Crystal & Space group & System & measured & Theory & Remark & Result \\
\hline
half-Heusler LiAlGe & - & - & - & r²SCAN & - & theoretical density 3.33 g/cm3 \\
NaFePO4 & No. 63 & - & NaFePO4 (marićite, Pnma): density 3.64 g/cm³ (calculated from X-ray cell) & GGA-PBE & - & theoretical density 3.57 g/cm3; E_coh 4.99 eV/atom \\
h-YFeO3 & No. 194 & - & YFeO3 (Pnma): band gap 2.6 eV (n-type electrode) & HSE & - & bandgap calculated with the HSE06 hybrid functional 3.10 eV \\
HfZr2O6 & No. 14 & - & - & r²SCAN & - & theoretical density 7.35 g/cm3; E_hull (compound itself excluded from the hull) 73 meV atom⁻¹; E_coh 7.55 eV/atom \\
KLi3Zr2Br12 & No. 5 & - & - & HSE & - & computed lowest direct bandgap 3.95 eV \\
K2(OH)Br & No. 11 & - & - & r²SCAN & - & computed electronic band gap 4.30 eV \\
Ce2AlSi3 & No. 44 & - & - & GGA-PBE & - & volume per atom 20.6 Å³/atom \\
Sn2OF2 & Amm2 & - & Sn2OF2 (C2/m): density 5.11 g/cm³ (single crystal, measured density) & HSE06+D3 & - & computed lowest direct bandgap 2.71 eV; theoretical density 5.46 g/cm3; E_hull (compound itself excluded from the hull) 130 meV atom⁻¹ \\
BeMnF3 & No. 221 & - & - & r2SCAN+U & - & theoretical density 3.90 g/cm3; E_hull (compound itself excluded from the hull) 781 meV atom⁻¹ \\
Zr2NiC2 & No. 139 & - & - & r²SCAN & - & total magnetic moment per atom 0.00 μ_B/atom \\
MgI2 & No. 60 & - & MgI2 (P-3m1): formation enthalpy -359.8 kJ/mol (298 K) & r2SCAN+rVV10 & - & E_f -1.15 eV/atom \\
La2MgO4 & Cmce & gap: HSE06 & - & the Bethe-Salpeter equation (on r2SCAN's bands) & - & Eb^BSE (lowest singlet exciton) 0.392 eV; splitting between the lowest singlet and the first non-dark singlet 0.000 meV; ΔEST 14.3 meV \\
Cs2PuO2Cl4 & No. 12 & - & volume 28.58 Å³/atom (100 K, diffraction) & r2SCAN+rVV10 & - & volume per atom 28.2 Å³/atom \\
SrBiO2I & No. 107 & - & - & r2SCAN+rVV10 & - & theoretical density 6.71 g/cm3 \\
Al2SiCN2 & No. 160 & - & - & an optimally tuned hybrid (PBE-based) & - & computed band gap indirectness (E_dir − Eg) from the optimally tuned hybrid 1.41 eV; tuned short-range Hartree–Fock exchange fraction 25.3 %; Wannier function spread (tuning orbital) 1.89 Å² \\
CaMnO3 & No. 62 & - & ordered moment 2.6 μB (perovskite, for Mn, neutron diffraction) & LDA & - & largest local moment 2.11 μ_B; net magnetization 0.00 T; lowest energy among non-FM spin configurations, referenced to FM -116 meV per magnetic atom \\
CoPtF6 & No. 148 & - & density 6.09 g/cm³ (LiSbF6 type, powder) & GGA-PBE & - & theoretical density 5.79 g/cm3; E_hull (compound itself excluded from the hull) -65 meV atom⁻¹; E_coh 3.72 eV/atom \\
Sc4NiSb4 & No. 2 & - & - & r²SCAN & - & total magnetic moment per atom 0.00 μ_B/atom \\
MnTeO3 & No. 9 & - & - & a study of an altermagnet's splitting in HSE06 (with r2SCAN+U's k-mesh correction) & - & HSE06-calculated average altermagnetic (AM) splitting of opposite-spin bands 0.114 eV \\
Ca3Fe8Ge2As6 & No. 38 & - & - & r²SCAN & - & E_f -0.38 eV/atom \\
Na3Lu2Nb3O12 & No. 230 & - & - & HSE & - & volume per atom 14.8 Å³/atom \\
Sr2Pb2SmCu3O8 & No. 123 & - & - & r²SCAN & - & maximum spin polarization of the current over all directions 0.0 %; max. AM spin splitting 0.00 eV; average altermagnetic (AM) splitting of opposite-spin bands 0.000 eV \\
Na2SO3 & No. 147 & - & - & HSE & - & computed electronic band gap 6.46 eV \\
Cr2XeF10 & No. 2 & - & - & r2SCAN+U+rVV10 & the magnetic order is undecided & total magnetic moment per atom 0.15 μ_B/atom \\